DFT results

PET-OMAD-S (machine-learned potential) run on Si2As2O [#36] finished: shear modulus (Hill average) = 33.53 GPa, Young's modulus (Hill average) = 74.82 GPa, Poisson's ratio (Hill average) = 0.116, longitudinal speed of sound in a polycrystal = 4.532 km/s, transverse speed of sound in a polycrystal = 2.988 km/s, elastic Debye temperature = 361.0 K
PET-OMat-S (machine-learned potential) run on LaMo2B2 [#139] finished: shear modulus (Hill average) = 59.91 GPa, Young's modulus (Hill average) = 149.2 GPa, elastic constant C11 = 179.6 GPa, elastic constant C12 = 123.6 GPa, elastic constant C13 = 36.24 GPa, elastic constant C33 = 154.1 GPa
PET-OMAD-S (machine-learned potential) run on MgCdSe2 [#156] finished: shear modulus (Hill average) = 12.81 GPa, Young's modulus (Hill average) = 35.25 GPa, elastic constant C11 = 65.33 GPa, elastic constant C12 = 41.86 GPa, elastic constant C13 = 34.58 GPa, elastic constant C33 = 73.48 GPa
PET-OMAD-S (machine-learned potential) run on indium nitride finished: shear modulus (Hill average) = 49.96 GPa, Young's modulus (Hill average) = 132.8 GPa, elastic constant C11 = 201.0 GPa, elastic constant C12 = 102.2 GPa, elastic constant C13 = 86.28 GPa, elastic constant C33 = 215.1 GPa [lab value: C12 104 GPa (298 K); InN (P63mc): C11 225 GPa (film, grazing-incidence inelastic x-ray scattering), C13 108 GPa (film, grazing-incidence inelastic x-ray scattering), C33 265 GPa (film, grazing-incidence inelastic x-ray scattering)]
DFT (PBEsol) run on Ba2TeS [#123] finished: shear modulus (Hill average) = 21.04 GPa, Young's modulus (Hill average) = 53.14 GPa, highest zone-centre vibration of the computed cell = 135.1 cm⁻¹, energy of mixing from BaS and BaTe in the Fm-3m structure = 89.55 meV/atom, Poisson's ratio (Hill average) = 0.263, longitudinal speed of sound in a polycrystal = 3.670 km/s
PET-MAD-S 1.6 (machine-learned potential) run on HfNbSi [#156] finished: shear modulus (Hill average) = 45.98 GPa, Young's modulus (Hill average) = 123.3 GPa, elastic constant C11 = 181.2 GPa, elastic constant C12 = 75.61 GPa, elastic constant C13 = 111.1 GPa, elastic constant C33 = 221.2 GPa
DFT (PBEsol) run on PbFCl-type SrFI finished: shear modulus (Hill average) = 14.29 GPa, Young's modulus (Hill average) = 34.49 GPa, elastic constant C11 = 66.26 GPa, elastic constant C12 = 12.78 GPa, elastic constant C13 = 13.91 GPa
PET-OMAD-S (machine-learned potential) run on Cd4Te3S [#215] finished: shear modulus (Hill average) = 12.44 GPa, Young's modulus (Hill average) = 34.05 GPa, highest zone-centre vibration of the computed cell = 235.0 cm⁻¹, energy of mixing from CdTe and CdS in the F-43m structure = 24.67 meV/atom, Poisson's ratio (Hill average) = 0.369, longitudinal speed of sound in a polycrystal = 3.248 km/s
PET-OMAD-S (machine-learned potential) run on LaYS2 [P4/mmm] finished: shear modulus (Hill average) = 33.54 GPa, Young's modulus (Hill average) = 90.08 GPa, highest zone-centre vibration of the computed cell = 289.8 cm⁻¹, energy of mixing from LaS and YS in the Fm-3m structure = 40.39 meV/atom, Poisson's ratio (Hill average) = 0.343, longitudinal speed of sound in a polycrystal = 5.110 km/s
DFT (PBEsol) run on sodium bifluoride [#166], under 2 GPa pressure finished: shear modulus (Hill average) = 7.84 GPa, Young's modulus (Hill average) = 22.22 GPa, elastic constant C11 = 52.74 GPa, elastic constant C12 = 27.98 GPa, elastic constant C13 = 39.62 GPa
DFT (PBEsol) run on sudburyite (PdSb) [P63/mmc] finished: shear modulus (Hill average) = 34.51 GPa, Young's modulus (Hill average) = 94.62 GPa, elastic constant C11 = 159.6 GPa, elastic constant C12 = 114.4 GPa, elastic constant C13 = 90.96 GPa, elastic constant C33 = 187.8 GPa
DFT (PBEsol) run on zinc-blende AlAs [F-43m], -2.25% biaxial strain in the (001) plane finished: shear modulus (Hill average) = 39.61 GPa, Young's modulus (Hill average) = 101.9 GPa, energy relative to the unstrained cell = 8.211 meV/atom, mean in-plane stress, positive in tension = -2.619 GPa, Poisson's ratio (Hill average) = 0.286 [lab value: unstrained AlAs (F-43m): shear modulus 42.4 GPa, Young's modulus 116 GPa, Poisson's ratio 0.27]
DFT (PBE) run on copper indium sulfide [#166] finished: shear modulus (Hill average) = 13.51 GPa, Young's modulus (Hill average) = 37.60 GPa, elastic constant C11 = 71.98 GPa, elastic constant C12 = 30.82 GPa, elastic constant C13 = 44.78 GPa
PET-OMAD-S (machine-learned potential) run on cubic rubidium telluride finished: shear modulus (Hill average) = 5.92 GPa, Young's modulus (Hill average) = 15.32 GPa, highest zone-centre vibration of the computed cell = 87.71 cm⁻¹, Poisson's ratio (Hill average) = 0.294, longitudinal speed of sound in a polycrystal = 2.475 km/s, transverse speed of sound in a polycrystal = 1.337 km/s
PET-OMAD-S (machine-learned potential) run on CuAu-ordered AlGaAs2 [#115] finished: shear modulus (Hill average) = 36.91 GPa, Young's modulus (Hill average) = 93.16 GPa, highest zone-centre vibration of the computed cell = 358.3 cm⁻¹, energy of mixing from GaAs and AlAs in the F-43m structure = 4.176 meV/atom, Poisson's ratio (Hill average) = 0.262, longitudinal speed of sound in a polycrystal = 5.055 km/s
PET-OMAD-S (machine-learned potential) run on Ge5C [#119] finished: shear modulus (Hill average) = 46.57 GPa, Young's modulus (Hill average) = 118.6 GPa, elastic constant C11 = 155.5 GPa, elastic constant C12 = 45.06 GPa, elastic constant C13 = 61.65 GPa, elastic constant C33 = 136.5 GPa